Compound & Space group & System & measured & Method & Volume [Å³/atom] \\
\hline
AgInSe$_2$ (silver indium selenide) & R$\bar{3}$m, No. 166 & +1.5% [1$\bar{1}$00] uniaxial strain & unstrained AgInSe2 (I-42d): volume = 27.27 Å³/atom (diffraction) & r²SCAN-L & 23 \\
ordered Cd$_{0.75}$Zn$_{0.25}$Se & P$\bar{4}$3m, No. 215 & under 10 GPa pressure & - & r2SCAN meta-GGA & 24 \\
PtBa$_3$O$_4$ & I4/mmm, No. 139 & (001) in-plane biaxial strain of -1% & - & HSE06 hybrid DFT & 18 \\
PdPtNiSi3 & R3m & - & - & GGA-PBEsol & 15 \\
SnZnBeSiAs$_4$ & I$\bar{4}$, No. 82 & - & - & r²SCAN-L & 22 \\
Sn₃SSeTe & P3m1, no. 156 & - & - & GGA-PBEsol & 27 \\
Cs$_2$P$_2$SO$_5$ & Imm2, No. 44 & - & - & GGA-PBEsol & 23 \\
PdSrAs & Cmcm, No. 63 & - & - & r2SCAN meta-GGA & 24 \\
ordered Ge$_{0.125}$Si$_{0.875}$ & Pmm2, No. 25 & - & - & DFT-LDA & 20 \\
Cs$_2$SeI$_4$ & I4/mmm, No. 139 & (001) in-plane biaxial strain of +3% & - & DFT-LDA & 47 \\
ordered Zr$_{0.75}$Ti$_{0.25}$Se$_{0.5}$Te$_{1.5}$ & P2/m, No. 10 & (001) in-plane biaxial strain of +1% & - & rVV10 & 30 \\
CdCu$_2$Sr & R$\bar{3}$m, No. 166 & - & - & r2SCAN meta-GGA & 23 \\
ZnAu$_2$Hf & Fm$\bar{3}$m, No. 225 & - & - & HSE06 hybrid DFT & 18 \\
cubic Ti$_2$MgO$_4$ & - & +2% [001] uniaxial strain & - & HSE06 hybrid DFT & 11 \\
Cu$_2$AuIr & R3m, No. 160 & - & - & HISS & 14 \\
GaAg$_3$ & Pm$\bar{3}$m, No. 221 & (111) in-plane biaxial strain of +1.6% & - & r2SCAN meta-GGA & 17 \\
Al$_3$B$_2$As$_5$ & Imm2, No. 44 & - & - & HSEsol & 19 \\
ordered Cs$_{0.2}$K$_{0.4}$Rb$_{0.4}$F & C2/m, No. 12 & -3% [001] uniaxial strain & - & r²SCAN+D3(BJ)-ATM & 21 \\
ordered Mo$_{0.5}$W$_{0.5}$S$_3$ & C2/m, No. 12 & - & - & HISS & 19 \\
Ni$_2$YGeP & I4mm, No. 107 & - & - & r2SCAN meta-GGA & 15 \\
Sc$_6$N$_3$S$_2$O & C2/m, No. 12 & - & - & GGA-PBEsol & 13 \\
Bi$_6$Ag$_3$Pt$_2$Ni & R$\bar{3}$, No. 148 & - & - & PET-OMat-S (machine-learned potential) & 25 \\
Cu$_2$Ti & P6/mmm, No. 191 & - & - & r2SCAN meta-GGA & 13 \\
WC-type niobium nitride & - & -1% [11$\bar{2}$0] uniaxial strain & unstrained NbN (P-6m2): volume = 10.44 Å³/atom (diffraction) & AM05 & 11 \\
La$_3$O$_2$S & P$\bar{3}$m1, No. 164 & - & - & PBEsol+D3(BJ) & 18 \\
Sn$_4$AsI$_2$Br$_3$ & C2/m, No. 12 & - & - & HSE06 hybrid DFT & 36 \\
Lu$_2$Ba$_2$O$_5$ & P4/mmm, No. 123 & under 12 GPa pressure & - & GGA-PBEsol & 15 \\
PbIn$_2$GeTe$_2$ & Cm, No. 8 & - & - & vdW-DF3-opt2 & 35 \\
Li$_2$Mg$_2$SbBi & P4mm, No. 99 & - & - & PET-OMat-S (machine-learned potential) & 25 \\
Cs4Ag2CuAuTe4 & Imm2 & - & - & MACE-MPA-0 (machine-learned potential) & 38 \\
Pt2Cu3 & R-3m & +1.2% biaxial strain in the (0001) plane & - & r2SCAN meta-GGA & 13 \\
Ni$_2$HfLaGe$_2$ & P$\bar{3}$m1, No. 164 & - & - & GGA-PBEsol & 18 \\